First-principles data

compound & space group & case & theory & remark & result & experiment \\
\hline
3R-MoS$_{2}$ & - & nanosheet, layer count 1 & DFT (r2SCAN) & - & E$_{vac}$ − E$_{CBM}$ 4.27 eV & MoS2 (P63/mmc): electron affinity 4 eV \\
PaC2 & I4/mmm & (001) surface, 6.1 Å film & r²SCAN+SOC & - & work function 4.01 eV & - \\
NaCrSe$_{2}$ & R$\bar{3}$m & - & DFT (PBEsol) & - & largest local spin magnetic moment μ$_{spin}$ 2.822 μB & ordered moment 2.36 μB (for Cr, powder neutron diffraction) \\
ordered GeS$_{0.25}$Se$_{0.25}$Te$_{0.5}$ & Pm & - & GLLB-SC & - & harmonic mean of the directional hole effective masses 0.444 m0 & - \\
Pb2TeS & R-3m & - & hybrid DFT (HSE06) & - & computed smallest direct gap 1.081 eV & - \\
ordered In$_{0.75}$Ga$_{0.25}$As$_{0.25}$Sb$_{0.75}$ & Pmm2 & neutral In antisite on the Sb site ($\mathrm{In_{Sb}}$) (site 2 of 3), supercell of 32 atoms & DFT (PBEsol) & - & average outward movement of the atoms coordinating the defect site -0.026 Å; largest displacement of a host atom 0.126 Å & - \\
Ge$_{3}$N$_{4}$ & I$\bar{4}$3d & - & B3LYP & - & computed electronic band gap 3.70 eV & - \\
Na$_{2}$CuO$_{2}$ & Immm & (010) facet, 9.1-Å-thick slab & DFT (PBEsol) & doubtful: it includes the strain energy of another functional's geometry & γ$_{surf}$ 0.61 J/m^2 & - \\
FeB-type TiSi & Pnma & (100) facet, 9.7-Å-thick slab & DFT (PBEsol) & - & work function 3.02 eV & - \\
MgO & I4/mmm & P incorporated on the O sublattice ($\mathrm{P_{O}}$), doped at 1 in 27, biaxially strained by +0.8% in the (001) plane & hybrid DFT (HSE06) & - & computed largest spacing between adjacent energy levels near the Fermi level 3.345 eV; computed ε(lowest unoccupied) − ε(highest occupied) 0.000 eV; total spin magnetic moment of the cell 1 μB; largest local spin magnetic moment μ$_{spin}$ 0.332 μB & undoped MgO (Fm-3m): band gap 7.8 eV \\
ordered GaAs$_{0.8}$Sb$_{0.2}$ & Cm & - & PET-MAD-S 1.6 (machine-learned potential) & - & Hill shear modulus 38.45 GPa; Young's modulus (Voigt–Reuss–Hill average) 94.98 GPa; Poisson's ratio (Voigt–Reuss–Hill average) 0.235; calculated Vickers hardness (empirical relation) 5.806 GPa; aggregate compressional wave velocity V$_{P}$ 4.560 km s⁻¹; transverse elastic wave velocity in the polycrystal 2.683 km s⁻¹ & - \\
CoNiGeSi & P2$_{1}$/m & (010) facet, 6.5-Å-thick slab & RPBE & - & DOS within ~0.2 eV of E$_{F}$ 0.656 states/eV per atom & - \\